We ran vdW-DF3-opt2 on tetragonal Li6GeSbSeS in I4mm, tetragonal and found that its formation energy is -0.89 eV atom⁻¹.

When trigonal KLaCd2Te2S2 in P-3m1, trigonal is calculated with r²SCAN+rVV10, the formation energy is -1.32 eV atom⁻¹.

We ran DFT-r2SCAN on triclinic K2GeH2 in P-1, triclinic and found that its formation energy is -0.12 eV atom⁻¹.

We ran DFT-r2SCAN on LiNi8O9 in R-3 and found that its formation energy is -1.24 eV atom⁻¹.

We ran DFT-r2SCAN on Fr2Cs2Se in R-3m and found that its formation energy is -0.71 eV atom⁻¹.

When cubic Mg3Sb2 (magnesium antimonide) in P213, cubic is calculated with r²SCAN+rVV10, the formation energy is -0.43 eV atom⁻¹. In the lab, Mg3Sb2 (P-3m1) shows a formation enthalpy of -71.7 kcal/mol (298 K).

We ran DFT-HSE06 on tetragonal TiS2 (titanium disulfide) in I-42d, tetragonal and found that its formation energy is -1.19 eV atom⁻¹. In experiments on TiS2 (P-3m1), the formation enthalpy is -407 kJ/mol (powder, thermochemical tables of Kubaschewski et al.).

We ran DFT-r2SCAN on monoclinic LaGaGeO5 in C2/c, monoclinic and found that its formation energy is -2.56 eV atom⁻¹.